formula; space group; system; functional; remark; result; measured
Mg-Au-Ga compound MgAuGa; F-43m, cubic; -; HISS; -; lowest zone-center optical phonon frequency (negative if imaginary) 128.7 1/cm; -
magnesium yttrium carbide (MgY3C); Pm-3m, cubic; +3% strain along the [110] axis, no transverse cell relaxation; DFT-PBEsol; -; "DOS within ~0.2 eV of E_F 1.376 states/eV per atom; E(ε) − E(0) 7.438 meV atom⁻¹; axial stress under uniaxial loading (tensile positive) 3.342 GPa"; -
Ti-Co compound Ti5Co; P4/mmm, tetragonal; -; AM05; -; magnetic moment 0.03 μB per atom; -
Pb7S5Se2; R3m; -; GAM; -; harmonic average of the effective mass of holes over crystal directions 0.946 mₑ; -
zirconium selenide (ZrSe2); R3m, rhombohedral; with the lattice vectors of MoSe2; rVV10; -; "DOS within ~0.2 eV of E_F 0.504 states/eV per atom; ⟨v_F⟩ 2.775 10⁵ m/s"; -
ZnHf2In3; P2/m; -; DFT-PBEsol; -; volume per atom 19.9 Å³/atom; -
CdSeTeZn; I212121, orthorhombic; under 8 GPa; DFT-r2SCAN; -; lowest zone-center optical phonon frequency (negative if imaginary) 24.60 1/cm; -
Zn5CdSe6; P31m; -; DFT-PBEsol; -; volume per atom 23.2 Å³/atom; -
Ge5Si3; Pmm2, orthorhombic; -; DFT-r2SCAN; -; lowest zone-center optical phonon frequency (negative if imaginary) 83.01 1/cm; -
FScSe; C2/m, monoclinic; with the lattice vectors of InSeF; r2SCAN+D3(BJ); without LO-TO splitting; ω_max(Γ) 416 1/cm; -
Ba2Mg3In; R-3m; -; DFT-HSE06; -; "elastic constant C33 46.43 GPa; elastic constant C44 16.10 GPa; Poisson's ratio (Voigt–Reuss–Hill average) 0.241; longitudinal acoustic velocity (polycrystalline average) 3.450 km s⁻¹; polycrystalline transverse sound velocity 2.015 km s⁻¹; θ_D^el 207.5 K"; -
Hf2S3Sn2Te5; P1, triclinic; -; rVV10; -; volume per atom 30.9 Å³/atom; -
AgInTe2; P-4m2; -; DFT-r2SCAN; -; "elastic constant C33 54.04 GPa; elastic constant C44 19.52 GPa; Poisson's ratio (Voigt–Reuss–Hill average) 0.349; longitudinal acoustic velocity (polycrystalline average) 3.237 km s⁻¹; polycrystalline transverse sound velocity 1.558 km s⁻¹; θ_D^el 161.0 K"; "AgInTe2 (I-42d): transverse speed of sound 1.5 km/s (at room temperature, by ultrasonic pulse-echo, on a polycrystal), Debye temperature 156 K (calorimetric, low-temperature heat capacity); AgInTe2 (diamond-like, I-42d): longitudinal speed of sound 3.159 km/s (ceramic, ultrasonic resonance interference)"
SiTe2; I-42d; -0.8% uniaxial strain along [001]; DFT-HSE06; -; calculated VBM–CBM gap 1.75 eV; -
magnesium chromium chloride (MgCrCl6); R-3, rhombohedral; -; PBEsol+U; -; "DOS within ~0.2 eV of E_F 0.557 states/eV per atom; spin polarization around the Fermi energy 91.54 %; largest local magnetic moment (spin contribution) 2.722 μ_B"; -
BrNa2O6Sc; R-3, rhombohedral; -; SOGGA; -; bulk modulus 130 GPa; -
SSe2; C2, monoclinic; -; MACE-MPA-0+D3(BJ) (machine-learned potential); -; volume per atom 27.8 Å³/atom; -
Ba2ErO6P; Fm-3m, cubic; -; LDA+U; -; magnetic moment 0.30 μB per atom; -
titanium vanadium ruthenium nitride (TiV2RuN4); P-3m1, trigonal; -; SevenNet-0 (machine-learned potential); -; volume per atom 9.5 Å³/atom; -
CNTi3V; Imm2, orthorhombic; -; DFT-PBEsol; -; bulk modulus 189 GPa; -
L12 Pt3Ti; -; uniaxial strain ∥ [111]: +1%; DFT-HSE06; -; "DOS within ~0.2 eV of E_F 0.202 states/eV per atom; ⟨v_F⟩ 3.726 10⁵ m/s; E(ε) − E(0) 1.775 meV atom⁻¹; axial stress under uniaxial loading (tensile positive) 3.795 GPa"; -
Sr-Ru-Ir compound Sr8RuIr3; Pm-3m, cubic; uniaxial strain ∥ [111]: +2%; HISS; -; "DOS within ~0.4 eV of E_F 0.592 states/eV per atom; E(ε) − E(0) 0.600 meV atom⁻¹; axial stress under uniaxial loading (tensile positive) 0.318 GPa"; -
lithium manganese gallium oxide (LiMn2GaO4); I-42m, tetragonal; -; LDA+U; not the ground state; largest local magnetic moment (spin contribution) 4.440 μ_B; -
CuSb2Te2Tl3; P-4m2, tetragonal; -; DFT-r2SCAN; -; ΔE_f -0.03 eV per atom; -
Pd-Ag-Cu compound Pd3AgCu2; P-3m1, trigonal; under +3.6% shear between [11-20] and [0001]; AM05; -; DOS within ~0.2 eV of E_F 0.495 states/eV per atom; -
Al4AsP2Sb; I-4, tetragonal; -; DFT-PBEsol; -; "polycrystalline transverse sound velocity 3.434 km s⁻¹; θ_D^el 400.2 K"; -
SiC; P42/mnm; -; rev-vdW-DF2; -; volume per atom 10.9 Å³/atom; SiC (24-layer polytype, R3m): volume 10.37 Å³/atom (diffraction)
CuInMgS4Zn; I-4, tetragonal; -; r2SCAN+D4; -; "mean clamped-ion dielectric constant 5.954; polarization-averaged long-wavelength refractive index 2.440"; -
sodium lutetium ruthenium hydride (NaLuRuH6); F-43m, cubic; under +6.75% shear between [110] and [001]; SevenNet-l3i5+D3(BJ) (machine-learned potential); -; "E(ε) − E(0) 3.450 meV atom⁻¹; stress in shear 1.872 GPa"; -
AsGeSbZn; Cc, monoclinic; -; PET-MAD-S 1.6 (machine-learned potential); -; "G_Hill 32.88 GPa; Hill Young's modulus E_H 82.78 GPa; Poisson's ratio (Voigt–Reuss–Hill average) 0.259; longitudinal acoustic velocity (polycrystalline average) 4.293 km s⁻¹; polycrystalline transverse sound velocity 2.449 km s⁻¹; θ_D^el 275.9 K"; -
Y2PtAu; Amm2; -; DFT-PBEsol; -; bulk modulus 103 GPa; -
Ta-W-Co compound Ta3WCo2; Fmm2, orthorhombic; (001) in-plane biaxial strain of -0.75%; MACE-MPA-0 (machine-learned potential); without LO-TO splitting; ω_max(Γ) 236 1/cm; -